DFT results

formula	space group	system	method	remark	result	expt.
WReS3Te	P21/m	sheet, 1 layer	r2SCAN+rVV10	-	calculated E_gap 0.00 eV	-
NiAs-type palladium antimonide	-	-	PBEsol	-	lattice parameter along the a axis 4.087 angstrom; c-axis length 5.573 angstrom; density ρ 9.398 g cm⁻³; mean nearest-neighbour (NN) spacing 2.740 angstrom; shortest interatomic contact 2.740 angstrom	a = 4.078, c = 5.591 Å (NiAs type), density 9.41 g/cm³ (sudburyite, calculated from X-ray cell)
zinc-blende SiGe	F-43m	(110) surface, 4.0 Å film, hydrogen-capped	HSE06@PBE	-	calculated E_gap 2.91 eV	Si0.5Ge0.5 (alloy, amorphous): optical gap 1.43 eV (film, hydrogenated a-Si,Ge:H, about 50 at.% Ge, magnetron sputtered, Tauc plot)
Si5C3Sn2	Imm2	-	PBEsol	-	formation energy per atom 0.73 eV/atom	-
Ga2SeS	P3m1	Br substituting for Se (site 2 of 2), 1 in 8	SevenNet-0+D3(BJ) (machine-learned potential)	-	substitutional energy -0.36 eV	-
YInN2	P4/nmm	(100) surface, 3.4 Å film	PBEsol	doubtful: it includes the strain energy of another functional's geometry	surface energy per unit area 1.55 J m⁻²	-
Sc2BiAlO6	R3	point defect V_{Bi}^{0}, 40-atom cell, from the pure elements	SevenNet-0 (machine-learned potential)	-	ΔE_f 3.24 eV	-
Y4PS3	Pm-3m	-	SevenNet-0 (machine-learned potential)	-	V/N 21.6 A^3/atom	-
CuCrS2	R3m	neutral S-on-Cu antisite, under +3% of biaxial strain in the (0001) plane, 28-atom cell	B3LYP	-	calculated largest energy gap near the Fermi level 1.285 eV; calculated HOMO-LUMO gap 1.285 eV; net spin magnetic moment per cell 20 Bohr magnetons; highest spin magnetic moment among all atomic sites 3.048 Bohr magnetons	CuCrS2 (R3m): band gap 0.83 eV (nanostructure, UV-vis-NIR absorption)
zinc-blende niobium nitride(110) slab	F-43m	10.1 Å film	LDA	-	DOS near E_F (about ±0.2 eV) 0.626 states/eV per atom	-
silver	-	thin (0001)-oriented layer, about 10 Å thick, with Au for the outermost Ag	PBE	-	workfunction 4.96 eV	-
Na2Ag3Cl5(010) slab	C2/m	5.9 Å film	PBE+D3	-	CBM depth below vacuum 2.95 eV	-
rhombohedral graphite (C)	R-3m	B substituting for C, 3.12% B	rev-vdW-DF2	-	calculated HOMO-LUMO gap 0.000 eV	-
InBi	F-43m	Hg substituting for In, 1 in 16	PBEsol	-	DOS near E_F (about ±0.4 eV) 0.221 states/eV per atom	-
2H-cadmium iodide	-	-	HSEsol	-	calculated E_gap 3.18 eV	band gap 3.48 eV (an indirect gap, at 77 K, by optical absorption, on a single crystal)
α-AgF2	Pbca	sheet, 2 layers	LDA	-	workfunction 7.21 eV	-
NiAs-type CrSb	P63/mmc	(11-20) surface, 3.9 Å film	PBEsol	-	DOS near E_F (about ±0.2 eV) 0.465 states/eV per atom; highest spin magnetic moment among all atomic sites 3.133 Bohr magnetons	-
L12 MnNi3	Pm-3m	(111) surface, 8.2 Å film	LDA	-	DOS near E_F (about ±0.2 eV) 1.073 states/eV per atom; spin polarization P close to the Fermi level -39.97 %; highest spin magnetic moment among all atomic sites 3.914 Bohr magnetons	-
HfZrO4	Pc	-	HSE06	doubtful: it includes the strain energy of another functional's geometry	ΔE_mix vs. P21/c HfO2 and P21/c ZrO2 1.045 meV/atom	-
h-magnesium oxide(10-10) slab	P63/mmc	18.3 Å film	PBEsol	doubtful: it includes the strain energy of another functional's geometry	surface energy per unit area 1.15 J m⁻²	MgO (Fm-3m): surface energy 1.2 J/m² (single crystal, solid-vapour)
CoCu(11-20) slab	P-6m2	6.2 Å film	PBE	-	workfunction 4.45 eV	-
Hg4ZnS5(11-20) slab	R3m	4.2 Å film	PBE	-	CBM depth below vacuum 4.32 eV	-
B1 scandium nitride(001) slab	-	6.7 Å film	PBEsol	-	mean nearest-neighbour (NN) spacing 2.178 angstrom; slab thickness between the outermost nuclei 4.372 angstrom; shortest interatomic contact 2.171 angstrom	-
Co2Cu	I4/mmm	-	PBE	-	net magnetization 1.06 Bohr magnetons per atom	-